GGA-PBE run on w-BN, -2.4% uniaxial strain along [11-20], other dimensions held finished: calculated direct band gap = 8.123 eV; vs experiment: BN (hexagonal layered, P63/mmc): smallest direct gap 6.36 eV (film, 300 K, photocurrent excitation spectroscopy)
RPBE run on TaNb₃AsP₃ [Pmm2, orthorhombic], +0.75% uniaxial strain along [100] (remark: doubtful) finished: near-Fermi-level density of states (DOS, window half-width ≈ 0.2 eV) = 0.111 states/eV per atom
GGA-PBEsol run on TiWCP [R3m, rhombohedral], +3.6% biaxial strain in the (10-10) plane finished: near-Fermi-level density of states (DOS, window half-width ≈ 0.2 eV) = 0.576 states/eV per atom, mean Fermi speed = 3.599 10⁵ m/s, strain energy = 39.58 meV per atom, average in-plane stress (tensile positive) = 13.04 GPa
GGA-PBEsol run on In₃GaSb₄ [P3m1, trigonal], +1.5% biaxial strain in the (0001) plane finished: (0001) out-of-plane strain = -0.738 %